Calculated properties

Li2CaNb2O7 [Cmcm] by PBEsol → D_calc 4.273 g/cc, average nearest-neighbor distance 1.975 Å, a 17.98 Å, cell parameter along the b axis 5.505 Å, length of lattice vector c 5.523 Å, mean bond length at the Ca site for 12-fold coordination 2.716 Å
KLaTi2O6 [Amm2], Bi substituting for La, 1 in 4 by LDA (remark: doubtful: it includes the strain energy of another functional's geometry) → ΔE_sub 6.62 eV
TiO2 [P3221] by rigid-ion Morse (force field) → average volume per atom 19.2 Å³/atom [expt.: TiO2 (P42/mnm): volume 10.39 Å³/atom (300 K, diffraction)]
Pb₃GeSe₄ [I4/mmm, No. 139] by r2SCAN (remark: doubtful: it includes the strain energy of another functional's geometry) → E_mix (ref. PbSe and GeSe, both I4/mmm) 41.92 meV/atom
(110)-oriented rock-salt YN surface, thickness t = 6.9 Å by PBE → VBM depth below vacuum 2.85 eV
In₆Se₃Te₂S [Cm, No. 8], 2D slab, thickness 1 layer by PBE+D3(BJ) → average nearest-neighbor distance 2.658 Å, thickness d from the bottommost to the topmost atom 5.578 Å, a 7.091 Å
WMoO6 [Pm], sheet, 1 layer by PBE0@PBE → calculated minimum vertical band gap 4.448 eV
PtS₂, V_Pt (q = 0) in a sheet, cell size N_atoms = 36 by PBE → net magnetic moment of the simulation cell (spin only) 4 Bohr magnetons, max. atomic spin moment ms 0.338 Bohr magnetons